formula, symmetry, measured, method, volume [Å³ per atom]
Sc3Au2In3, #189, -, r²SCAN, 21.1
Rb2MgI4, #139, -, r²SCAN+rVV10, 42.5
Li2In2GeSe6, #9, "volume = 25.68 Å³/atom (296 K, diffraction)", r²SCAN+rVV10, 25.8
PbZn16Ge8Si7N32, #1, -, r²SCANh, 11.0
K3Pd3P2, #166, -, r²SCAN, 23.7
Sc11InAl12N24, #6, -, HSE, 12.2
YMgGa, P-62m, "volume = 22.47 Å³/atom (293 K, diffraction)", r²SCAN, 22.5
MgTi4N5, #71, -, r²SCAN, 9.5